According to vdW-DF3-opt2, tetragonal In$_8$CuAuNi$_2$ (P422) has an electronic density of states near the Fermi level (within about 0.4 eV) of 0.427 states/eV per atom. At the r2SCAN level, tetragonal Ni$_5$Ru$_4$ (I4/mmm) (using the Fe$_4$Ni$_5$ cell parameters) shows a theoretical band-gap energy of 0.00 eV. According to SOGGA, tetragonal SnCo$_4$Mn$_3$ (P4/mmm) has an electronic density of states near the Fermi level (within about 0.2 eV) of 0.658 states/eV per atom, a degree of spin polarisation around E$_F$ of 96.07 % and a maximum spin magnetic moment on a single atom of 2.952 μ_B. According to PBEsol, tetragonal Cd$_2$Zn$_2$SSe$_3$ (P$\bar{4}$2$_1$m) has a 50th-percentile optical transition energy of 5.072 eV and a harmonic average of the effective mass of holes over crystal directions of 0.209 m0. At the r2SCAN level, tetragonal Np (P4/nmm) shows a frequency of the lowest Γ-point optical mode (negative values denote imaginary frequencies) of 87.98 cm^-1. According to r2SCAN+rVV10, CuAl2-type Sn$_2$Fe (biaxial ε$_∥$ = -2.4%, (001) plane) (remark: doubtful) has a volume per atom of 18.3 Å^3/atom. Experimentally, unstrained Sn2Fe (I4/mcm) has a volume of 18.92 Å³/atom (295 K, diffraction). At the B1WC level, trigonal Ga$_2$ZnS$_4$ (P$\bar{3}$m1) (using the ZnIn$_2$S$_4$ cell parameters) shows a theoretical min. direct gap of 1.269 eV. According to PBEsol, tetragonal Pd$_2$RuV (P4/mmm) (using the VRuCo$_2$ cell parameters) has a compression modulus of 573 GPa. According to PET-MAD-S 1.6 (machine-learned potential), tetragonal Au$_6$TaMg (P4/mmm) ((100) biaxial strain, ε$_∥$ = +2.4%, ε$_⊥$ = 0) has a strain-induced change in total energy of 14.52 meV atom⁻¹ and a mean in-plane stress (negative in compression) of 5.216 GPa. At the DD-PBE0 level, triclinic C$_5$H$_7$N$_{11}$O$_6$ (P$\bar{1}$) shows a theoretical band-gap energy of 4.53 eV. According to PET-OMat-S (machine-learned potential), Ga3Al2N3P2 (Cm) has a polycrystalline shear modulus in the Voigt-Reuss-Hill approximation of 76.45 GPa, a Hill Young's modulus E$_H$ of 188.8 GPa, a ν (Hill average) of 0.234, a hardness (Vickers, empirical estimate) of 11.54 GPa, a longitudinal sound velocity v$_l$ (polycrystalline) of 7.251 km s⁻¹ and a polycrystalline shear wave velocity of 4.271 km s⁻¹. At the PET-OMat-S (machine-learned potential) level, rhombohedral In$_4$CdSb$_4$S (R3m) shows an elastic tensor component C$_{44}$ of 13.72 GPa, a ν (Hill average) of 0.323, a longitudinal sound velocity v$_l$ (polycrystalline) of 3.394 km s⁻¹, a polycrystalline shear wave velocity of 1.736 km s⁻¹ and a Debye temperature derived from elastic moduli of 177.6 K. According to PBEsol, tetragonal TiZrPb$_2$O$_6$ (P4/mmm) (remark: doubtful) has a conduction-band effective mass of 0.74 m0. At the evGW0@PBEsol level, orthorhombic C$_2$Cl$_4$N$_3$P (Cmcm) (P = 6 GPa) shows a theoretical min. direct gap of 5.538 eV. According to LDA, Bi-IV (Cmce) (-2.25% biaxial strain in the (010) plane, other dimensions held) has a theoretical band-gap energy of 0.00 eV. As measured, Bi (phase not stated) has a band gap of 0.8 eV (monolayer, planar honeycomb bonded to SiC(0001), topologically nontrivial gap). At the LDA level, VReSe2Te2 (P-6m2) shows an electronic density of states near the Fermi level (within about 0.2 eV) of 0.806 states/eV per atom, a degree of spin polarisation around E$_F$ of -11.16 % and a maximum spin magnetic moment on a single atom of 0.475 μ_B. At the r2SCAN level, rhombohedral ZnHg$_4$Se$_5$ (R$\bar{3}$m) shows an electronic density of states near the Fermi level (within about 0.2 eV) of 0.417 states/eV per atom. At the HSE06 level, orthorhombic GeSb$_2$S$_2$Te$_2$ (Pmm2) shows a theoretical band-gap energy of 0.00 eV. According to DD-PBE0, cubic Cs$_3$SO$_4$H (P$\bar{4}$3m) has a theoretical min. direct gap of 5.835 eV. According to SevenNet-0 (machine-learned potential), Mg2GePbP4 (I-4) (remark: without LO-TO splitting) has an ω$_{max}$(Γ) of 328 cm^-1. At the HSE06 level, trigonal CdHg$_5$S$_3$Se$_3$ (P3m1) shows a theoretical band-gap energy of 0.20 eV. At the SevenNet-0+D3(BJ) (machine-learned potential) level, tetragonal CClN (I4mm) shows a volume per atom of 23.9 Å^3/atom. In experiments on CClN (Pmmn), the volume is 21.63 Å³/atom (diffraction). At the r2SCAN level, Nb (biaxial ε$_∥$ = -0.8%, (110) plane) shows an optical reflectance for 589 nm light of 54.19 %, a k at 589 nm of 3.187, a n at 193 nm of 0.813 and a k at 193 nm of 3.026. Experiment gives unstrained Nb (Im-3m) a refractive index of 2.89 (at 506 nm). According to r2SCAN, tetragonal PrSeCl (P4/nmm) (using the PrTeCl cell parameters) has a maximum spin magnetic moment on a single atom of 1.918 μ_B.